Calculated properties

Pb2TiMnO6 (space group P4/mmm); AM05; magnetization M 0.3 Bohr magnetons per atom
TiZr2NbO8 (space group P-4m2, No. 115); PBEsol; magnetization M 0.0 Bohr magnetons per atom
CoPtFe6 (space group P4/mmm, No. 123), under biaxial strain of -3% in the (110) plane; PBEsol; magnetization M 2.2 Bohr magnetons per atom
RuTiBa2O6 (space group P4/mmm, No. 123), under biaxial strain of +1% in the (100) plane; PBE (remark: doubtful); magnetization M 0.1 Bohr magnetons per atom
Ni3Zr2Ba2O8 (space group I4/mmm, No. 139); LDA; magnetization M 0.0 Bohr magnetons per atom
AgCo (space group P-6m2, No. 187); r2SCAN; magnetization M 0.9 Bohr magnetons per atom
MnSeTe (space group P21/c, No. 14), -1.2% [001] uniaxial strain; PBEsol; magnetization M 0.3 Bohr magnetons per atom
Fe4Ni (space group Fmmm), -0.5% biaxial strain in the (001) plane; LDA; magnetization M 1.7 Bohr magnetons per atom; vs lab value: unstrained Fe0.8Ni0.2 (alloy): saturation moment per atom = 2.22 μB
Co2NiGaN (space group P4/mmm); LDA; magnetization M 0.3 Bohr magnetons per atom
Cr2RbKO3 (space group R-3m, No. 166), external pressure of 3 GPa; PBE; magnetization M 1.0 Bohr magnetons per atom
TaCrTe4 (space group P2/m, No. 10), +1% [010] uniaxial strain; LDA; magnetization M 0.4 Bohr magnetons per atom
CuRh2 (space group I4/mcm, No. 140); LDA; magnetization M 0.4 Bohr magnetons per atom
V2MoHfO8 (space group P2, No. 3); r2SCAN; magnetization M 0.3 Bohr magnetons per atom
RuFeP (space group Amm2, No. 38), in the FeCoP lattice; RPBE; magnetization M 0.5 Bohr magnetons per atom
MnCoSi (space group Pnma); PBEsol; magnetization M 1.1 Bohr magnetons per atom
TiAl2PbO6 (space group P-3m1, No. 164); HSE06; magnetization M 0.0 Bohr magnetons per atom
Al5ZnCu3Mn3 (space group P4mm, No. 99); PBE; magnetization M 0.5 Bohr magnetons per atom
Fe3Mn3HfSiGe5 (space group P2, No. 3); vdW-DF-cx; magnetization M 0.7 Bohr magnetons per atom
fct PtCo, external pressure of 3 GPa; PBE; magnetization M 1.1 Bohr magnetons per atom; vs lab value: PtCo (P4/mmm) at ambient pressure: net moment = 1.2 μB/atom
Ni2Co4FeMn (space group P3m1, No. 156), (0001) in-plane biaxial strain of +2%, no out-of-plane cell relaxation; PBEsol; magnetization M 1.1 Bohr magnetons per atom
rutile chromium(IV) oxide (space group P42/mnm, No. 136), +1.5% axial strain along [001] at fixed cross-section; PBEsol+U; magnetization M 0.7 Bohr magnetons per atom; vs lab value: unstrained CrO2 (tetragonal, P42/mnm): saturation moment per atom = 0.667 μB (low temperature)
TmNiAs (space group F-43m), on the lattice of TmNiSb; r2SCAN; magnetization M 0.6 Bohr magnetons per atom
CrNb3C2N2 (space group P-6m2); PBE (remark: not the ground state); magnetization M 0.2 Bohr magnetons per atom
Mg2GeCoO4 (space group R3m); HSE06; magnetization M 0.4 Bohr magnetons per atom